DFT results

magnesium telluride (#216) / GGA-PBEsol / formation energy per atom -0.82 eV atom⁻¹; vs expt.: MgTe (wurtzite, P63mc): formation enthalpy -209.3 kJ/mol (298 K)
RhAuMg2 (#123) / PET-OMAD-S (machine-learned potential) / frequency of the lowest Γ-point optical mode (negative values denote imaginary frequencies) 95.56 cm⁻¹
1T-vanadium ditelluride (#164) / r2SCAN+D3(BJ) (remark: doubtful) / frequency of the lowest Γ-point optical mode (negative values denote imaginary frequencies) 77.91 cm⁻¹
SnPb2Se2Te (#156) / MACE-MPA-0 (machine-learned potential) / volume 31.1 A^3/atom
V2HfS2Se4 (#156) / r²SCAN (remark: doubtful: it includes the strain energy of another functional's geometry) / formation energy per atom -1.11 eV atom⁻¹
TeAt (#2) / HSE06+D3(BJ) / volume 43.7 A^3/atom
NiPt2CoFe2 (#99) / MACE-MPA-0 (machine-learned potential) / frequency of the lowest Γ-point optical mode (negative values denote imaginary frequencies) 68.02 cm⁻¹
21R-silicon carbide, +2.4% uniaxial deformation along [1-100] / HSE / theoretical minimum direct energy gap 3.860 eV; vs expt.: unstrained SiC (cubic, F-43m): smallest direct gap 6.0 eV (300 K)
Pb5CdSe3Te3 (#156) / r²SCAN (remark: doubtful: the gap is so narrow that the bands may be inverted) / orientationally averaged effective hole mass (harmonic average) 0.272 m₀
CuInSe2 (P3m1) / PET-OMAD-S (machine-learned potential) / volume 24.0 A^3/atom; vs expt.: CuInSe2 (I-42d): volume 24.24 Å³/atom (diffraction)
La2Ge2Se (R-3m) / PET-OMAD-S (machine-learned potential) / polycrystalline shear modulus in the Voigt-Reuss-Hill approximation 13.91 GPa / aggregate Young's modulus Y (VRH) 38.91 GPa / stiffness matrix element C11 88.31 GPa / stiffness matrix element C12 59.92 GPa / stiffness matrix element C13 53.15 GPa / stiffness matrix element C33 72.60 GPa
GaNiO3 (#194), +1% equibiaxial strain in (11-20), other strain components zero / GGA-PBEsol (remark: without LO-TO splitting) / top zone-centre optical mode 702 cm⁻¹
BeCdO2 (Pmn21) / HISS+SOC / theoretical VBM–CBM gap 3.74 eV
La3Si2N3O4 (#119) / r²SCAN / orientationally averaged effective hole mass (harmonic average) 1.063 m₀
InSc3O (#47) / HSE / density of states within about 0.2 eV of the Fermi energy 0.410 states/eV per atom
Ru6Hf2B (#225), in the Nb2Ru6B lattice / GGA-PBEsol / resistivity ρ at 300 K 34.2 micro-ohm cm